Calculated properties

AlIn2P3 in #156 (ε_biax = +2% in the (11-20) plane) was studied in HSE06@PBE, where its calculated band gap E_g equals 1.42 eV. Within DFT-PBEsol, an isolated sheet of Bi2S3 is found to have a directional harmonic mean hole mass ⟨1/m_h*⟩⁻¹ of 0.570 m_0. Within PET-MAD-S 1.6 (machine-learned potential), YLiF4 in #166 is found to have an average volume per atom of 12.6 A^3/atom. Experimentally, YLiF4 (I41/a) has a volume of 11.93 Å³/atom (diffraction). AgMo in #187 was studied in DFT-PBEsol, where its lowest zone-centre optic mode frequency (negative when imaginary) equals 97.24 cm^-1. Within PET-OMAD-S (machine-learned potential), Sc4YInN6 in Pm is found to have a formation energy from the elements of -1.65 eV per atom. Within rev-vdW-DF2, HgTe in P3221 (at 0.5 GPa) is found to have a calculated band gap E_g of 0.41 eV. In experiments on HgTe (F-43m) at ambient pressure, the band gap is 0.0 eV (300 K). Within DFT-r2SCAN, double perovskite IrCaBa2O6 (uniaxial [001] strain of +2.4%, laterally clamped) (remark: not the ground state) is found to have a calculated band gap E_g of 0.31 eV. Within DFT-PBE, CaLu2S4 in #227 is found to have an effective mass of electrons of 0.50 m_0.